Simulation summary

compound  symmetry  system  method  remark  ΔHf [eV/atom]  experiment
cubic thorium dodecaboride (ThB12)  Fm-3m, #225  -  SevenNet-0 (machine-learned potential)  -  -0.30  -
cubic CdZn3O4  P-43m, #215  -  WC  -  -1.40  -
cubic Na3Rb  Fm-3m, #225  -  PET-OMat-S (machine-learned potential)  -  0.04  -
PbSnSe2Te  R3m  sheet, 1 layer  PET-OMat-S (machine-learned potential)  doubtful: it includes the strain energy of another functional's geometry  -0.28  -
rhombohedral calcium subnitride (Ca2N)  R-3m, #166  -  r²SCAN+D4  doubtful: it includes the strain energy of another functional's geometry  -0.92  -
monoclinic Sn2P2IBr  Cm, #8  -  PBE+D3(BJ)  doubtful: it includes the strain energy of another functional's geometry  -0.18  -
orthorhombic SnSrS3  Pnma, #62  -  GGA-PBEsol  -  -1.16  -
cubic CdCaY4Se8  F-43m, #216  -  GGA-PBE  -  -1.71  -
rhombohedral NiCoSi4  R-3m, #166  -  GGA-PBEsol  doubtful: it includes the strain energy of another functional's geometry  -0.55  -
trigonal SnZrHfSe6  P312, #149  -  GGA-PBE  doubtful: it includes the strain energy of another functional's geometry  -0.94  -
monoclinic SnGeS2Se2  Pm, #6  free-standing 2D crystal, 1-layer slab  PET-MAD-S 1.6+D3(BJ) (machine-learned potential)  -  -0.28  -
hexagonal GaTe  P63/mmc  sheet, 1 layer  PET-OMAD-S (machine-learned potential)  doubtful: it includes the strain energy of another functional's geometry  -0.30  -
normal spinel magnesium gallium oxide  -  -  SevenNet-0 (machine-learned potential)  -  -2.17  -
tetragonal molybdic oxide (MoO3)  P4/nmm, #129  -  GGA-PBEsol  -  -2.01  MoO3 (Pnma): formation enthalpy = -745.3 kJ/mol, or -1.931 eV/atom (298 K, Kubaschewski thermochemical tables)
SrPbHfTiO6  I-4  -  SCAN  doubtful: it includes the strain energy of another functional's geometry  -3.16  -
trigonal AlMoGe  P3_212, #153  -  GGA-PBEsol  -  -0.32  -
tetragonal ScYN2  P4/mmm, #123  -  SevenNet-l3i5 (machine-learned potential)  -  -1.75  -
monoclinic MoW3S5Te2Se  Pm, #6  -  SevenNet-0 (machine-learned potential)  doubtful: it includes the strain energy of another functional's geometry  -0.67  -
orthorhombic Al2GaN3  Cmc2_1, #36  -  GGA-PBEsol  -  -1.17  -
trigonal Fe8W3Ti  P3m1, #156  -  PET-OMat-S (machine-learned potential)  -  -0.08  -
tetragonal MgBaGe  P4/nmm, #129  -  GGA-PBEsol  -  -0.56  -
monoclinic Ni3PtGeSi3  Pm, #6  -  GGA-PBE  doubtful: it includes the strain energy of another functional's geometry  -0.48  -
monoclinic SiGeN2O  P2_1, #4  -  DFT-LDA  -  -1.44  -
orthorhombic TaTiC  Imma, #74  -  PET-OMAD-S (machine-learned potential)  -  -0.67  -
tetragonal CdTi  P4/nmm, #129  -  r2SCAN meta-GGA  doubtful: it includes the strain energy of another functional's geometry  -0.07  -
rhombohedral ZnBe3S2Te2  R3m, #160  -  vdW-DF-cx  doubtful: it includes the strain energy of another functional's geometry  -0.56  -
wolframite-type ScNbO4  P2/c  -  RPBE  -  -2.99  -
tetragonal ZnCd2S2Se  I-4m2, #119  -  PET-OMat-S (machine-learned potential)  -  -0.67  -
orthorhombic In3P2As  Imm2, #44  -  PET-MAD-S 1.6+D3(BJ) (machine-learned potential)  -  -0.36  -
In3GaSb4  P-43m  -  PET-MAD-S 1.6+D3(BJ) (machine-learned potential)  -  -0.20  -
trigonal Zn2NCl  P3m1, #156  -  PBE+D3(BJ)  -  -0.30  -
tetragonal Al5P4As  I-4, #82  -  revPBE  doubtful: it includes the strain energy of another functional's geometry  -0.60  -